First-principles data

crystal  symmetry  theory  result  experiment
orthorhombic AlYbO₃  -  r2SCAN  V/N 10.0 Å3/atom  -
Al₁₅Cr₃Ta₂  Fmmm  PBE  K_0 116 GPa  -
Pb4Hg3Br10  I422  r²SCAN+rVV10  V/N 31.7 Å3/atom  -
ZnGeTeO₆  P312  r2SCAN  net magnetization 0.00 μ_B/atom  -
PtCs₂As₂  P2₁/c  r2SCAN  formation enthalpy -0.51 eV/atom  -
NiAs-type MgS  P63/mmc  r2SCAN  G-modulus 48.7 GPa; E-modulus 121 GPa  -
InNaK₂As₂  Ibam  PBEsol, at 300 K with vibrations  mean atomic volume at T = 300 K from the PBEsol functional with lattice vibrations 29.56 Å3/atom  volume = 29.26 Å³/atom (diffraction)
ZnCaK₂F₆  Fm3̄m  HSE06  calculated E_g^dir 8.14 eV  -
HfBaLi₂Si₂O₈  P3̄  HSE06  calculated E_g^dir 6.85 eV; ρ 5.21 g/cm3; energy above the convex hull of competing phases 6 meV atom⁻¹  -
Cs2Fe2Zn4As5  I4/mmm  r2SCAN  calculated energy band gap 0.00 eV  -
NaBaPtH5  Pmmm  HSE06  formation enthalpy -0.48 eV/atom  -
Li7N2Br  Cmmm  r²SCAN+rVV10  ρ 2.00 g/cm3; energy above the convex hull of competing phases 3 meV atom⁻¹; cohesive energy 2.96 eV/atom  -